Simulation summary

formula	space group	case	method	remark	result	lab value
Gd3 O1	P6322	-	DFT-PBEsol	-	density of states N(E) averaged over approximately EF ± 0.2 eV 1.229 states/eV per atom; electron spin polarization in an energy window around EF -47.42 %; modulus of rigidity (Hill average) 33.65 GPa; polycrystalline Young's modulus (Hill) 85.41 GPa; elastic stiffness c11 109.2 GPa; elastic stiffness c12 42.97 GPa	-
Ca4 Hf3 O10	I4/mmm	-	MACE-MPA-0 (machine-learned potential)	without LO-TO splitting	highest phonon wavenumber at q = 0 (without LO–TO splitting) 812 1/cm	-
Bi3 La2 Pd1 Rh4	P-4m2	-	MACE-MPA-0 (machine-learned potential)	-	mean atomic volume 22.5 A^3/atom	-
C1 N1 Nb2 Ti2	P3m1	-	PET-OMAD-S (machine-learned potential)	-	mean atomic volume 13.1 A^3/atom	-
Cu2 W1 Zn1	P4/mmm	-	r2SCAN-L	-	mean atomic volume 13.3 A^3/atom	-
Te1 Ti7	Fm-3m	at the lattice parameters of Zr7Te	DFT-r2SCAN	doubtful	mean distance to the closest neighbouring atom 3.173 Å; mean distance d_avg of the 12 nearest atoms from the Ti site 3.173 Å	-
Mo1 Pd8	I4/mmm	biaxially strained by +0.75% in the (001) plane	DFT-PBEsol	-	E_strain 1.133 meV/atom; mean biaxial stress (tension positive) 1.595 GPa	-
Bi1 H1 In1 Rb1	P3m1	-	r2SCAN+rVV10	doubtful: the gap is so narrow that the bands may be inverted	me* 0.03 m0	-
Br3 Pb1 Rb1	Pnma	at the lattice parameters of CsPbBr3	HSE06@PBE	-	calculated smallest direct gap 3.836 eV	-
CdNiC2O6	R-3	-	DFT-PBEsol	doubtful	directionally averaged hole effective mass (harmonic mean) 2.137 m0	-
O15 Sr1 V10	Cmce	uniaxially strained by +3% along [010]	DFT-PBEsol	-	magnetic moment 0.23 μB/atom	-
Ca1 Mn1 O2	Pmmn	at 2 GPa	PBEsol+DMFT	-	maximum long-time d-shell magnetic moment in the paramagnetic phase 4.854 μ_B; largest instantaneous d-electron local moment 4.869 μ_B	-
Cu4 Ge1 Sn1 Te6	Cm	uniaxially strained by +1% along [010]	BEEF-vdW	-	density of states N(E) averaged over approximately EF ± 0.4 eV 0.233 states/eV per atom	-
GeSiO4	F-43m	-	DFT-HSE06	-	calculated bandgap energy 6.31 eV	-
Mg10 N4 S3 Se1	P1	-	DFT-HSE06	-	mean atomic volume 15.1 A^3/atom	-
TiFeCo4	F-43m	-	MACE-MPA-0 (machine-learned potential)	-	mean atomic volume 12.2 A^3/atom	-
Ni1 Si1 V1	Pnma	-	DFT-r2SCAN	-	Debye temperature ΘD from the average sound velocity 576.6 K	-
Ca4SbSe2Cl	I4/mmm	-	SCAN+rVV10	doubtful	directionally averaged hole effective mass (harmonic mean) 0.462 m0	-
D019 Ni3Sn	-	-	PET-OMat-S (machine-learned potential)	-	mean atomic volume 12.9 A^3/atom	volume = 12.89 Å³/atom (diffraction)
Mo3 S8 Zr1	Imm2	biaxially strained by -1% in the (010) plane	rev-vdW-DF2	-	mean atomic volume 18.4 A^3/atom	-
Te2 V1	Pa-3	-	HISS	-	calculated bandgap energy 2.14 eV	-
Fe4 Mn1 Pt3	C2/m	-	DFT-r2SCAN	-	density of states N(E) averaged over approximately EF ± 0.2 eV 0.712 states/eV per atom; electron spin polarization in an energy window around EF -56.72 %; maximum atom-resolved spin moment 3.774 μ_B	-
Mg2SnSiN4	I-42m	at 1.5 GPa	DFT-r2SCAN	-	directionally averaged hole effective mass (harmonic mean) 1.381 m0	-
Ag6 In1 V1	P4/mmm	-	DFT-HSE06	not the ground state	calculated bandgap energy 0.00 eV	-
Cr1 Rh2 Te4	C2/m	-	BEEF-vdW	-	calculated bandgap energy 0.00 eV	-
Cr3 Ga4 Mn4 Mo4 W1	P-43m	-	SevenNet-l3i5 (machine-learned potential)	without LO-TO splitting	highest phonon wavenumber at q = 0 (without LO–TO splitting) 279 1/cm	-
Co8Ni	I4/mmm	-	TM	-	magnetic moment 1.61 μB/atom	-
C1 Hf1 Mg1 Nb1	P2/m	-	OFR2	-	mean atomic volume 16.7 A^3/atom	-
Co5 Fe2 Ni2 Si1	P4/mmm	-	DFT-PBEsol	-	mean atomic volume 10.1 A^3/atom	-
Ba1 H4 O4 P2	Ccce	uniaxially strained by +1% along [001]	HSE06+D3(BJ)	-	calculated smallest direct gap 6.696 eV; directionally averaged hole effective mass (harmonic mean) 1.590 m0	-
Fe5 Si1	P-62m	biaxially strained by -0.5% in the (0001) plane	DFT-PBEsol	-	E_strain 1.026 meV/atom; mean biaxial stress (tension positive) -3.041 GPa	-
ReMn2Ga	Fm-3m	-	DFT-PBEsol	-	Poisson's ratio (Voigt–Reuss–Hill average) 0.317; longitudinal sound velocity vl (polycrystalline) 5.921 km s⁻¹; S-wave velocity of the polycrystalline material 3.064 km s⁻¹; Debye temperature ΘD from the average sound velocity 444.8 K	-